First-principles data

We ran SevenNet-0 (machine-learned potential) on NiSi2ZnZr in I-4m2 and found that its isotropic shear modulus μ (Hill approximation) is 43.70 GPa, its Hill-averaged Young's modulus is 120.5 GPa, its C11 is 196.4 GPa, its C12 is 147.0 GPa, its C13 is 143.9 GPa and its C33 is 226.9 GPa.
When potassium sodium niobate in Cm is calculated with DFT-PBEsol, the isotropic shear modulus μ (Hill approximation) is 59.99 GPa, the Hill-averaged Young's modulus is 157.6 GPa, the Poisson's ratio (Voigt–Reuss–Hill average) is 0.313, the polycrystalline P-wave velocity is 6.972 km/s and the aggregate shear-wave velocity V_S is 3.636 km/s. As measured, K0.5Na0.5NbO3 (alloy, Amm2) has a Young's modulus of 102 GPa (298 K, poled ceramic, constant field). As measured, KNaNb2O6 (alloy, Amm2) has a shear modulus of 47.2 GPa (resonant ultrasound spectroscopy).
We ran PET-OMat-S (machine-learned potential) on CoSnV2 in Immm and found that its isotropic shear modulus μ (Hill approximation) is 70.74 GPa, its Hill-averaged Young's modulus is 184.9 GPa, its Poisson's ratio (Voigt–Reuss–Hill average) is 0.307, its polycrystalline P-wave velocity is 5.582 km/s, its aggregate shear-wave velocity V_S is 2.947 km/s and its Θ_D (elastic) is 404.6 K.
When Ir8Zr in I4/mmm is calculated with MACE-MPA-0 (machine-learned potential), the isotropic shear modulus μ (Hill approximation) is 172.7 GPa, the Hill-averaged Young's modulus is 444.6 GPa, the C11 is 601.9 GPa, the C12 is 193.8 GPa, the C13 is 255.8 GPa and the C33 is 523.2 GPa.
We ran PET-OMat-S (machine-learned potential) on Co3Ni4 in I4/mmm and found that its isotropic shear modulus μ (Hill approximation) is 97.40 GPa, its Hill-averaged Young's modulus is 248.9 GPa, its C11 is 352.2 GPa, its C12 is 66.02 GPa, its C13 is 144.8 GPa and its C33 is 264.0 GPa.
We ran DFT-r2SCAN on In2Mn3Si in Cmmm (remark: doubtful: the cells may differ in a second way, such as a distortion that only some of them made, so their differences needn't come from the stated change) and found that its isotropic shear modulus μ (Hill approximation) is 39.29 GPa, its Hill-averaged Young's modulus is 101.5 GPa and its maximum local spin moment is 3.269 μB.
When Mg4La2PtLi in Amm2 is calculated with PET-OMAD-S (machine-learned potential), the isotropic shear modulus μ (Hill approximation) is 17.06 GPa, the Hill-averaged Young's modulus is 45.19 GPa, the Poisson's ratio (Voigt–Reuss–Hill average) is 0.325, the polycrystalline P-wave velocity is 3.622 km/s, the aggregate shear-wave velocity V_S is 1.846 km/s and the Θ_D (elastic) is 213.7 K.
We ran r2SCAN+D3(BJ) on InHSe in P-1 and found that its isotropic shear modulus μ (Hill approximation) is 9.38 GPa, its Hill-averaged Young's modulus is 22.70 GPa and its Poisson's ratio (Voigt–Reuss–Hill average) is 0.210.
We ran PET-MAD-S 1.6 (machine-learned potential) on BaScSiF in P4/nmm and found that its isotropic shear modulus μ (Hill approximation) is 24.98 GPa, its Hill-averaged Young's modulus is 63.41 GPa, its C11 is 100.5 GPa, its C12 is 22.06 GPa, its C13 is 31.70 GPa and its C33 is 53.70 GPa.
We ran DFT-r2SCAN on Na2SbTe4Y in P2/m and found that its isotropic shear modulus μ (Hill approximation) is 19.64 GPa, its Hill-averaged Young's modulus is 48.87 GPa, its Poisson's ratio (Voigt–Reuss–Hill average) is 0.244, its polycrystalline P-wave velocity is 3.403 km/s and its aggregate shear-wave velocity V_S is 1.980 km/s.
We ran DFT-PBEsol on antiperovskite Ca3OSn and found that its isotropic shear modulus μ (Hill approximation) is 49.78 GPa, its Hill-averaged Young's modulus is 117.0 GPa, its C11 is 118.5 GPa, its C12 is 30.68 GPa, its C44 is 54.12 GPa and its Poisson's ratio (Voigt–Reuss–Hill average) is 0.175.
We ran PET-OMAD-S (machine-learned potential) on CdZn5S5Se in P3m1 and found that its isotropic shear modulus μ (Hill approximation) is 28.93 GPa, its Hill-averaged Young's modulus is 76.30 GPa, its C11 is 109.3 GPa, its C12 is 53.03 GPa, its C13 is 43.12 GPa and its C33 is 135.5 GPa.